DFT results

When a neutral antimony-on-phosphorus antisite defect in ordered AlP₀.₂₅As₀.₂₅Sb₀.₅ in R3m (32-atom cell, chemical potentials of the pure elements) is calculated with PBEsol, the formation energy is 0.7 eV. When the (110) surface plane of Ti₃VFe₄ in P4/mmm (film 6.1 angstroms in thickness) is calculated with PBEsol, the mean distance to the nearest neighbour is 2.419 Å, the distance between the film's outermost nuclei is 4.274 Å and the shortest distance between two atoms is 2.308 Å. When antimony substituting for tin (site 4 of 6) in ordered Sn₀.₅Ge₀.₂₅Si₀.₂₅ in Pm (1 out of 12) is calculated with PBEsol, the substitution energy is 0.5 eV. When the (112̄0) surface plane of PdNiCu₂ in R3̄m (film 5.2 angstroms in thickness) is calculated with v2-sregTM, the work function is 4.6 eV. When Li2CaAg2As2 in R-3m is calculated with r²SCAN-L (remark: doubtful: it includes the strain energy of another functional's geometry), the formation energy is -0.7 eV per atom. We ran r²SCAN-L on Al₁₂CoNi₂ in C2/m and found that its computed band gap is 0.0 eV. When the (101̄0) surface plane of Fr₂ThI₆ in P3̄m1 (film 7.3 angstroms in thickness) is calculated with r2SCAN, the ionization energy is 5.8 eV. We ran PBEsol on ordered Hf₂In₀.₂₅Ga₀.₂₅Al₀.₅N in Imm2 and found that its density of states within about 0.4 eV of the Fermi level is 0.329 states/eV per atom and its energy of mixing from Hf4GaAlN2 and Hf4InAlN2 in the P-6m2 structure is 6.559 meV/atom. When SrZn2GaGe in Fmm2 is calculated with r2SCAN, the volume is 20 Å³ per atom. When selenium substituting for aluminum in Al₂O₃ in Pbcn (1 out of 16) is calculated with r²SCAN+rVV10 (remark: doubtful), the computed widest gap near the Fermi level is 1.980 eV. In the lab, undoped Al2O3 (phase not stated) shows a band gap of 8.8 eV (direct). When a neutral Fe vacancy in Ta2VFe3 in P63/mmc (36-atom cell) is calculated with r2SCAN (remark: doubtful), the density of states within about 0.4 eV of the Fermi level is 0.855 states/eV per atom, the spin polarisation near the Fermi level is 20.18 %, the net spin moment of the cell is 30.67 μB and the largest spin moment on one atom is 2.430 μB. When Ba₃ReO₆ in I4/m is calculated with r2SCAN, the computed band gap is 0.0 eV. We ran HSE06 on the (10-11) surface of Pd4Ag in R-3m (9.5 Å film) and found that its work function is 4.9 eV. We ran r²SCAN+rVV10 on the (010) surface plane of Ca₃Zn₄ in Immm (film 8.8 angstroms in thickness) and found that its computed band gap is 0.0 eV. When gold substituting for silver in CaAg₂Zn₂ in I4/mmm (1 out of 10) is calculated with LDA (remark: doubtful: it includes the strain energy of another functional's geometry), the substitution energy is -0.6 eV. When the (010) surface plane of MgTe in Pmmn (film 21.0 angstroms in thickness) is calculated with HSE06, the computed smallest direct gap is 3.206 eV. Measurements on bulk MgTe (F-43m) find a band gap of 3.6 eV. When the (112̄0) surface plane of CsSnSb in P6₃mc (film 9.0 angstroms in thickness) is calculated with PBEsol, the surface energy is 0.4 J/m². When BaLa2Se3 in P-3m1 is calculated with AM05, the density of states within about 0.4 eV of the Fermi level is 0.457 states/eV per atom. We ran AM05 on zinc substituting for indium (next to 4 Sb) in ordered InP₀.₄As₀.₂Sb₀.₄ in F222 (1 out of 15) and found that its computed gap between filled and empty levels is 0.000 eV. When a neutral oxygen vacancy (site 6 of 8) in CaLa₃Ti₄O₁₂ in Pm (40-atom supercell) is calculated with HSE06, the density of states within about 0.4 eV of the Fermi level is 0.302 states/eV per atom. We ran PET-OMAD-S (machine-learned potential) on ordered Cd₀.₂₅Zn₀.₇₅Se₀.₇₅Te₀.₂₅ in R3m and found that its elastic constant C44 is 19.61 GPa, its highest zone-centre vibration of the computed cell is 201.7 cm⁻¹, its Poisson's ratio (Hill average) is 0.317, its longitudinal speed of sound in a polycrystal is 3.947 km/s, its transverse speed of sound in a polycrystal is 2.044 km/s and its elastic Debye temperature is 232.6 K. We ran PBEsol on bismuth substituting for selenium in MgSe in P4₂/mnm (1 out of 16) and found that its substitution energy is 3.6 eV. When hafnium substituting for yttrium (8-fold site) in Y₃TaO₇ in Cmcm (1 out of 12) is calculated with PBEsol, the net spin moment of the cell is 1 μB and the largest spin moment on one atom is 0.253 μB. We ran r2SCAN on the (100) surface plane of Co₃PdNi₃ in I4mm (film 5.0 angstroms in thickness) and found that its density of states within about 0.2 eV of the Fermi level is 0.852 states/eV per atom, its spin polarisation near the Fermi level is -69.68 % and its largest spin moment on one atom is 2.118 μB.